* potassium calcium bromide (KCaBr₃) [R3̄]: r2SCAN+rVV10 calculated E_g 5.37 eV
* NaIn2GaI4 [P2/m], -1.5% uniaxial strain along [001]: TPSSh calculated minimum direct energy gap 1.952 eV
* Zr₂CSi [Pmn2₁]: PBEsol a 3.220 Å, lattice parameter b 7.169 Å, length of lattice vector c 5.234 Å, density 6.117 g/cm3, average nearest-neighbor distance 2.341 Å
* ScAl3N4 [P3m1], -1% biaxial strain in the (0001) plane: PBEsol strain energy per atom 2.535 meV/atom, average in-plane stress (tensile positive) -3.583 GPa
* ordered PbSi₀.₅Ge₁.₅ [Cm]: LDA formation energy from the elements 0.18 eV/atom
* γ-tungsten trioxide, -3% uniaxial deformation along [100], cell otherwise fixed: HSE06 calculated minimum direct energy gap 3.167 eV [experimental value: unstrained WO3 (P21/c): smallest direct gap = 3.5 eV (direct optical gap, photoelectrochemical)]
* Ag₃Au₃H₄F₂ [Cm]: r2SCAN electron effective mass 0.27 m0
* barium hexafluorogermanate (BaGeF₆) [R3̄]: HSEsol+SOC volume per atom 15.8 Å³/atom [experimental value: BaGeF6 (R-3m): volume = 13.63 Å³/atom (diffraction)]